Within DFT-HSE06, LaPO4 (P21/c) (temperature: 300) is found to have a lattice thermal conductivity along c at 300 K by the Boltzmann equation in HSE06 of 3.15 W/(m K). In experiments on LaPO4 (P21/c), the thermal conductivity is 3.61 W/(m K) (polycrystal, 298 K, from thermal diffusivity).
moganite (silica) (element: O) was studied in r2SCAN, harmonic, where its lowest optical phonon at Γ (negative if imaginary) by r2SCAN equals 64 cm⁻¹, its highest phonon at Γ without the LO shift by r2SCAN equals 1199 cm⁻¹, its lowest phonon among the waves that double the cell (negative if imaginary) by r2SCAN equals 64 cm⁻¹, its most imaginary phonon (negative, or 0 if there is none) by r2SCAN equals 0 cm⁻¹, its top of the phonon spectrum by r2SCAN equals 1254 cm⁻¹ and its mean phonon frequency by r2SCAN equals 567 cm⁻¹. Experiment gives SiO2 (P42/mnm) a highest zone-centre phonon of 966.2 cm⁻¹ (Raman).
Within DFT-HSE06, ZnMnIn4S8 (Cm) is found to have a calculated least direct gap of 1.75 eV and a calculated band gap with spin-orbit coupling of 1.65 eV.
Cd3PI3 (No. 36) was studied in TASK, where its calculated excess of the least direct gap over the band gap in TASK equals 0.00 eV.